First-principles data

At the DFT-PBE level, ordered Ta0.75Nb0.25C (C2/m, No. 12) shows a formation energy of -0.64 eV per atom. According to DFT-PBEsol, PbSrTi2O6 (P4mm) (remark: doubtful) has a hole mass (harmonic mean over directions) of 1.540 m_e. At the DFT-PBE level, MgZn5O6 (P31m, No. 157) (-0.75% biaxial strain in the (0001) plane) shows a lattice constant a of 5.651 Å, a lattice constant c of 5.323 Å, a density of 5.045 g/cm³, a mean distance to the nearest neighbour of 1.990 Å, a shortest distance from Mg to its first shell of neighbours of 1.977 Å and a longest distance from Mg to its first shell of neighbours of 1.989 Å. At the DFT-PBEsol level, ordered Ge0.1Si0.9 (R3m, No. 160) shows an electron effective mass of 0.26 electron masses. According to DFT-PBE, pyrite-type palladium diantimonide (remark: doubtful) has a density of states within about 0.4 eV of the Fermi level of 0.307 states/eV per atom. According to GW (G0W0 from PBE), PbGe3Se4 (Pm, No. 6) (+3% biaxial strain in the (001) plane) has a theoretical band gap of 1.25 eV. According to DFT-PBE, KMnP (P4/nmm, No. 129) (at 2 GPa) (remark: not the ground state) has a density of states within about 0.2 eV of the Fermi level of 0.720 states/eV per atom, a spin polarisation near the Fermi level of -31.30 % and a largest spin moment on one atom of 1.721 μB. In the lab, KMnP (P4/nmm) at ambient pressure shows an ordered moment of 3.96 μB (powder, for Mn, 12 K, neutron diffraction). According to GFN1-xTB (tight binding), AuCu6 (R-3m) (-1% uniaxial strain along [0001]) has a volume of 14.9 Å³ per atom. According to PET-OMat-S (machine-learned potential), Mg3Cu3S5Se (P3m1) has a volume of 20.9 Å³ per atom. According to PET-OMat-S (machine-learned potential), IrNiGe2 (Pmn2_1, No. 31) has a formation energy of -0.32 eV per atom. According to AM05, Ta2Mo2TiC5 (I4/mmm, No. 139) has a density of states within about 0.2 eV of the Fermi level of 0.408 states/eV per atom. According to MACE-MPA-0 (machine-learned potential), Fe5CoTe6 (P-3m1, No. 164) has a formation energy of 0.03 eV per atom.